Relaxed structures from a DFT study of Gd on C's site in SiC (F-43m)

They can include metastable forms and reference structures, such as a clean host or a free molecule. Learned potentials proposed many of the starting structures, and made any amorphous part.

A periodic cell (C35GdSi36, charge -1), relaxed in DD-RSH-CAM with forces of up to 0.24 eV/Å left:
72
Lattice="0 -4.3567 8.7134 8.7134 0 4.3567 -4.3567 8.7134 0" pbc="T T T"
C -1.131 3.331 1.013
Gd 1.344 1.362 1.861
Si -2.229 4.405 2.19
Si 0.057 6.501 2.183
Si 2.749 -0.554 2.65
Si -0.591 2.735 2.668
C 3.277 5.425 3.241
C 1.074 -1.098 3.279
C -1.103 1.046 3.278
C 3.33 1.116 3.315
C 1.096 3.333 3.315
C -1.095 5.463 3.27
C 1.156 7.606 3.255
Si 6.542 2.172 4.334
Si 4.368 4.362 4.335
Si 2.196 6.504 4.337
Si 0.01 0.016 4.36
Si 4.405 -0.045 4.368
Si 2.192 2.211 4.402
Si -0.045 4.374 4.393
Si -2.165 6.522 4.393
C 1.095 1.118 5.428
C 3.29 3.286 5.44
C 1.101 5.446 5.425
C 5.427 5.481 5.428
C 3.217 7.572 5.428
C 3.281 -1.091 5.474
C 5.475 1.092 5.45
C -1.105 3.256 5.48
C -3.274 5.43 5.452
Si -0.018 -2.176 6.509
Si 2.195 0.037 6.497
Si 6.548 -0.016 6.515
Si -0.007 2.188 6.539
Si 4.364 2.182 6.529
Si -2.191 4.334 6.541
Si 2.189 4.371 6.524
Si 0.045 6.536 6.507
Si 4.337 6.555 6.512
C 1.064 -1.016 7.511
C -1.014 5.411 7.519
C 5.446 -1.088 7.613
C -1.096 1.091 7.603
C 3.275 1.091 7.608
C -3.285 3.242 7.592
C 1.112 3.264 7.603
C 5.388 3.285 7.615
C 3.265 5.462 7.617
Si 2.27 -2.093 8.416
Si 6.532 -2.166 8.694
Si 0.004 0.013 8.675
Si 4.356 -0.011 8.691
Si -2.191 2.187 8.681
Si 2.192 2.18 8.691
Si 6.513 2.206 8.71
Si 0.018 4.356 8.673
Si 4.333 4.362 8.704
C -1.021 3.217 9.723
C 5.442 -3.277 9.778
C 3.259 -1.119 9.775
C 7.619 -1.083 9.777
C 1.113 1.061 9.773
C 5.426 1.081 9.79
C 3.263 3.26 9.789
Si 4.389 -2.175 10.869
Si 2.189 0.007 10.871
Si 6.532 0.007 10.87
Si 4.352 2.173 10.876
Si 2.189 4.348 10.873
C 7.595 -3.258 11.93
C 5.452 -1.087 11.965
Si 4.315 4.345 13.043

A periodic cell (C35GdSi36, charge +5), relaxed in DD-RSH-CAM:
72
Lattice="0 -4.3567 8.7134 8.7134 0 4.3567 -4.3567 8.7134 0" pbc="T T T"
C -1.127 3.292 1.043
Si -2.248 4.39 2.189
Si 0.055 6.473 2.186
Si -0.381 2.511 2.482
Si 2.666 -0.592 2.796
C 1.108 3.241 3.216
C 1.027 -1.146 3.33
C -1.117 1.078 3.282
C 3.27 1.096 3.256
C -1.109 5.428 3.271
C 3.253 5.423 3.256
C 1.104 7.612 3.269
Si 2.143 6.473 4.34
Si -0.02 0.007 4.384
Si 4.42 -0.001 4.404
Si 2.172 2.192 4.36
Si 6.488 2.187 4.355
Si 4.336 4.343 4.353
Si -0.036 4.361 4.385
Si -2.216 6.441 4.447
C 3.246 -1.093 5.449
C 1.05 1.143 5.404
C 3.254 3.262 5.434
C 1.089 5.408 5.436
C 5.413 5.45 5.441
C 5.446 1.107 5.463
C -1.115 3.278 5.466
C -3.31 5.406 5.487
C 3.234 7.604 5.482
Si 2.145 0.109 6.445
Si -0.026 -2.168 6.507
Si 6.51 0.016 6.536
Si -0.028 2.195 6.546
Si 4.342 2.196 6.531
Si 2.18 4.334 6.542
Si -2.204 4.357 6.538
Si 0.063 6.54 6.495
Si 4.337 6.501 6.549
C 1.027 -1.022 7.547
C 5.459 -1.084 7.619
C -1.111 1.107 7.63
C 3.256 1.096 7.614
C 1.073 3.259 7.619
C 5.423 3.271 7.628
C -1.098 5.437 7.643
C 3.25 5.434 7.623
C -3.266 3.299 7.683
Si 2.643 -1.598 8.102
Si 6.548 -2.17 8.701
Si -0.015 0.035 8.696
Si 4.413 0.057 8.693
Si -2.196 2.149 8.741
Si 2.168 2.181 8.698
Si 4.324 4.347 8.711
Si 0.052 4.351 8.712
Si 6.48 2.217 8.759
Gd 1.76 -3.294 9.801
C 5.451 -3.257 9.784
C 3.264 -1.11 9.772
C 7.601 -1.079 9.803
C 1.094 1.074 9.779
C 5.446 1.099 9.829
C -1.091 3.274 9.82
C 3.251 3.257 9.801
Si 2.139 4.342 10.842
Si 4.412 -2.175 10.88
Si 2.174 0.011 10.855
Si 6.534 -0.001 10.909
Si 4.311 2.149 10.867
C 7.585 -3.232 11.971
C 5.428 -1.083 11.979
Si 3.965 4.046 12.759

A periodic cell (C35GdSi36, charge +1, net moment 2 μB), relaxed in DD-RSH-CAM with forces of up to 0.25 eV/Å left:
72
Lattice="0 -4.3567 8.7134 8.7134 0 4.3567 -4.3567 8.7134 0" pbc="T T T"
C -1.155 3.349 1.013
Gd 1.168 1.163 1.994
Si -2.258 4.44 2.161
Si 0.093 6.467 2.157
Si 2.775 -0.595 2.647
Si -0.586 2.788 2.652
C 3.271 5.434 3.243
C 1.087 -1.095 3.293
C -1.099 1.101 3.291
C 3.317 1.085 3.308
C 1.105 3.307 3.306
C -1.083 5.454 3.254
C 1.138 7.614 3.252
Si 6.527 2.186 4.327
Si 4.359 4.364 4.328
Si 2.209 6.535 4.338
Si -0.001 0.014 4.399
Si 4.427 -0.025 4.399
Si 2.207 2.203 4.415
Si -0.002 4.402 4.408
Si -2.161 6.509 4.408
C 1.099 1.11 5.439
C 3.293 3.288 5.443
C -3.274 5.431 5.449
C 1.124 5.472 5.437
C 5.412 5.5 5.412
C 3.273 7.65 5.428
C 3.287 -1.09 5.466
C 5.48 1.111 5.457
C -1.086 3.268 5.457
Si -0.014 -2.166 6.498
Si 2.196 0.023 6.511
Si 6.546 0.016 6.527
Si 0 2.193 6.536
Si 4.365 2.189 6.534
Si -2.173 4.345 6.521
Si 2.196 4.373 6.529
Si 0.042 6.547 6.519
Si 4.345 6.562 6.516
C 1.067 -1.046 7.539
C -1.035 5.422 7.546
C 5.459 -1.077 7.611
C -1.093 1.09 7.594
C 3.279 1.088 7.605
C -3.263 3.238 7.566
C 1.111 3.268 7.6
C 5.415 3.291 7.614
C 3.273 5.47 7.611
Si 2.231 -2.131 8.485
Si 6.534 -2.167 8.69
Si 0.004 0.014 8.669
Si 4.353 -0.013 8.687
Si -2.181 2.179 8.673
Si 2.196 2.179 8.684
Si 6.488 2.206 8.746
Si 0.021 4.357 8.672
Si 4.339 4.368 8.701
C -1.01 3.199 9.724
C 5.442 -3.274 9.768
C 3.253 -1.136 9.778
C 7.611 -1.082 9.779
C 1.131 1.045 9.762
C 5.42 1.072 9.793
C 3.264 3.264 9.781
Si 4.378 -2.191 10.863
Si 2.198 -0.01 10.866
Si 6.527 0.001 10.876
Si 4.345 2.164 10.861
Si 2.174 4.352 10.851
C 7.582 -3.24 11.91
C 5.437 -1.09 11.959
Si 4.304 4.331 12.901

A periodic cell (C35GdSi36, charge +1), relaxed in DD-RSH-CAM with forces of up to 0.16 eV/Å left:
72
Lattice="0 -4.3567 8.7134 8.7134 0 4.3567 -4.3567 8.7134 0" pbc="T T T"
C -1.15 3.352 1.018
Gd 1.335 1.312 1.897
Si -2.261 4.442 2.15
Si 0.095 6.469 2.146
Si -0.566 2.772 2.638
Si 2.739 -0.615 2.658
C 3.274 5.434 3.241
C -1.091 5.462 3.246
C 1.127 7.605 3.25
C 1.066 -1.087 3.279
C -1.089 1.111 3.268
C 3.335 1.05 3.322
C 1.1 3.326 3.313
Si 6.538 2.177 4.33
Si 4.356 4.362 4.33
Si 2.195 6.516 4.339
Si 0.007 0.031 4.374
Si 4.442 -0.031 4.413
Si 2.204 2.193 4.418
Si -0.011 4.4 4.414
Si -2.182 6.505 4.416
C 1.097 1.117 5.433
C 3.294 3.281 5.443
C 1.111 5.454 5.434
C 5.408 5.498 5.414
C 3.219 7.596 5.428
C 3.283 -1.095 5.46
C 5.482 1.106 5.462
C -1.1 3.262 5.45
C -3.282 5.43 5.453
Si -0.026 -2.168 6.508
Si 2.192 0.034 6.499
Si 6.553 -0.001 6.524
Si -0.004 2.191 6.533
Si 4.367 2.183 6.534
Si -2.186 4.339 6.534
Si 2.192 4.366 6.527
Si 0.045 6.538 6.516
Si 4.322 6.56 6.509
C 1.058 -1.02 7.515
C -1.024 5.415 7.53
C 5.453 -1.082 7.615
C -1.1 1.095 7.596
C 3.277 1.087 7.607
C -3.276 3.245 7.585
C 1.105 3.264 7.601
C 5.426 3.286 7.612
C 3.269 5.457 7.613
Si 2.253 -2.092 8.423
Si 6.537 -2.17 8.692
Si 0.003 0.019 8.661
Si 4.345 -0.025 8.691
Si -2.193 2.187 8.675
Si 2.197 2.181 8.683
Si 0.023 4.36 8.674
Si 4.338 4.364 8.704
Si 6.476 2.191 8.756
C -1.022 3.212 9.734
C 5.447 -3.279 9.773
C 3.248 -1.144 9.785
C 7.614 -1.076 9.772
C 1.13 1.049 9.759
C 5.414 1.066 9.792
C 3.265 3.261 9.783
Si 4.391 -2.202 10.873
Si 2.201 0.005 10.871
Si 6.527 -0.001 10.874
Si 4.35 2.177 10.874
Si 2.188 4.355 10.866
C 7.593 -3.253 11.933
C 5.439 -1.093 11.965
Si 4.318 4.347 13.031

A periodic cell (C35GdSi36, charge +2, atomic moments summing to 0.7 μB), relaxed in r2SCAN with forces of up to 0.10 eV/Å left:
72
Lattice="0 -4.3567 8.7134 8.7134 0 4.3567 -4.3567 8.7134 0" pbc="T T T"
C -1.154 3.344 1.017
Gd 1.171 1.152 1.998
Si -2.269 4.44 2.148
Si 0.1 6.459 2.147
Si 2.771 -0.632 2.661
Si -0.577 2.808 2.65
C -1.085 5.448 3.247
C 3.269 5.438 3.243
C 1.079 -1.093 3.301
C -1.095 1.128 3.282
C 3.311 1.054 3.308
C 1.11 3.298 3.301
C 1.13 7.611 3.253
Si 6.524 2.184 4.325
Si 4.352 4.36 4.325
Si 2.209 6.532 4.344
Si -0.007 0.022 4.41
Si 4.436 -0.025 4.417
Si 2.21 2.193 4.424
Si 0.01 4.401 4.418
Si -2.171 6.501 4.423
C 1.098 1.109 5.442
C 3.292 3.284 5.445
C 1.124 5.47 5.441
C 5.403 5.496 5.414
C 3.272 7.655 5.432
C 3.287 -1.094 5.468
C 5.479 1.113 5.461
C -1.086 3.27 5.455
C -3.28 5.429 5.455
Si -0.021 -2.163 6.5
Si 2.196 0.025 6.516
Si 6.545 0.018 6.532
Si 0.003 2.193 6.54
Si 4.361 2.186 6.536
Si -2.174 4.347 6.527
Si 2.194 4.369 6.531
Si 0.043 6.543 6.529
Si 4.337 6.558 6.519
C 1.066 -1.048 7.543
C 5.461 -1.076 7.614
C -1.096 1.094 7.596
C 3.278 1.09 7.61
C -3.264 3.242 7.574
C 1.108 3.27 7.606
C 5.424 3.286 7.617
C -1.041 5.424 7.556
C 3.271 5.463 7.613
Si 2.222 -2.134 8.496
Si 6.535 -2.17 8.69
Si 0.002 0.016 8.665
Si 4.353 -0.015 8.686
Si -2.189 2.175 8.677
Si 2.197 2.18 8.685
Si 0.022 4.361 8.68
Si 4.339 4.369 8.704
Si 6.477 2.2 8.766
C -1.02 3.2 9.731
C 5.445 -3.271 9.769
C 3.251 -1.137 9.779
C 7.605 -1.078 9.778
C 1.131 1.043 9.76
C 5.417 1.069 9.796
C 3.267 3.263 9.783
Si 2.176 4.356 10.847
Si 4.373 -2.202 10.862
Si 2.203 -0.008 10.865
Si 6.524 0.002 10.88
Si 4.347 2.166 10.863
C 7.583 -3.242 11.917
C 5.43 -1.095 11.955
Si 4.309 4.339 12.917
